Cu₃PTe₄ (space group P4̄3m, #215) / PBEsol / volume per atom 25.1 Å³/atom
Ca5In (space group C2/m) / HSE06 / volume per atom 38.2 Å³/atom
Na₂SrSe₂ (sodium strontium selenide) (space group P3̄m1, #164), (112̄0) biaxial strain, ε = -2% / HSE06 / volume per atom 27.1 Å³/atom
Fr₂AgCl₆ (francium silver chloride) (space group Fm3̄m, #225), at 1.5 GPa / PBEsol / volume per atom 27.1 Å³/atom
SrCdSSe (space group R3m, #160) / PBEsol / volume per atom 24.4 Å³/atom
intermetallic Mo₄W₅ (space group C2/m, #12), (001) biaxial strain, ε = -3% / r²SCAN / volume per atom 15.3 Å³/atom
intermetallic ZrCoNi (space group Cmcm, #63) / r²SCAN / volume per atom 14.0 Å³/atom
Rh₅Ge (rhodium germanide) (space group C2/m, #12), (001) biaxial strain, ε = +1.5% / r²SCAN / volume per atom 14.1 Å³/atom
intermetallic Ti₃Co₂Cu₂ (space group I4/mmm, #139), at 12 GPa / EAM (force field) / volume per atom 12.9 Å³/atom
Sr₂YBiO₂Te₃ (space group Cm, #8), (001) biaxial strain, ε = +1.2% / r²SCAN / volume per atom 28.6 Å³/atom
Co3CuInSb (space group P3m1) / PBEsol / volume per atom 13.3 Å³/atom
MnCo2Ga3 (space group P4/mmm) / SevenNet-0 (machine-learned potential) (remark: doubtful: it relaxed to a cell whose proportions differ from the given one's by over 8%) / volume per atom 12.4 Å³/atom
intermetallic ScAuSn₅ (space group P4/mmm, #123) / r²SCAN / volume per atom 25.2 Å³/atom
intermetallic Ba₂ZnBi₂ (space group Ibam, #72), [010] axis strained uniaxially by +1.2% / HSE06 / volume per atom 38.2 Å³/atom [lab value: unstrained Ba2ZnBi2 (Ibam): volume 36.96 Å³/atom (200 K, diffraction)]
In₃Al₄AsBi₆ (space group R3m, #160) / r²SCAN / volume per atom 33.4 Å³/atom
MgTiAg4 (space group Cmmm), +1.5% uniaxial strain along [100] / HSE12 / volume per atom 17.4 Å³/atom
LiCo₂SbSe₄ (space group I4̄2m, #121) / r²SCAN / volume per atom 22.2 Å³/atom
intermetallic TiTaMn₄ (space group F4̄3m, #216) / r²SCAN (remark: doubtful) / volume per atom 13.3 Å³/atom
GeC (germanium carbide) (space group R3m, #160) / GAM / volume per atom 12.1 Å³/atom
RbAuS₂ (rubidium gold sulfide) (space group Cmcm, #63) / PBEsol / volume per atom 33.6 Å³/atom
Pb₃ZrTiRuO₉ (space group Amm2, #38), (100) biaxial strain, ε = +2.4% / r2SCAN+rVV10 / volume per atom 13.4 Å³/atom
intermetallic CeNiAl (space group P6̄2m, #189) / PBEsol / volume per atom 17.8 Å³/atom
NOFCl₂ (space group P2₁/c, #14) / r2SCAN+D3(BJ) / volume per atom 18.8 Å³/atom
brannerite-type zinc metavanadate (space group C2/m, #12) / LDA / volume per atom 10.4 Å³/atom [lab value: ZnV2O6 (C2): volume 11.07 Å³/atom (diffraction)]
TiZrTaSe6 (space group P3m1) / BEEF-vdW / volume per atom 25.1 Å³/atom
LiGaMn2O6 (space group R3), spins ferromagnetic / r²SCAN / volume per atom 9.1 Å³/atom
RuPd5 (space group C2/m) / PBEsol / volume per atom 14.3 Å³/atom
AgC₅N₆H₃ (space group P2₁/c, #14), [001] axis strained uniaxially by +2.4% / r2SCAN+rVV10+SOC / volume per atom 10.2 Å³/atom [lab value: unstrained AgC5N6H3 (P21/c): volume 10.72 Å³/atom (273 K, diffraction)]
KCoBr₃ (potassium cobalt bromide) (space group P6₃/mmc, #194), spin polarisation off / PBEsol / volume per atom 25.1 Å³/atom
Ba4Ta2O9 (space group P63/m) / MACE-MPA-0+D3(BJ) (machine-learned potential) / volume per atom 18.0 Å³/atom [lab value: volume 17.83 Å³/atom (diffraction)]
intermetallic Pt₅Cu (space group P6̄2m, #189) / HSEsol / volume per atom 14.4 Å³/atom
Ir₆Ge₂Si (space group P6̄2m, #189) / rMS-RPBEl / volume per atom 13.8 Å³/atom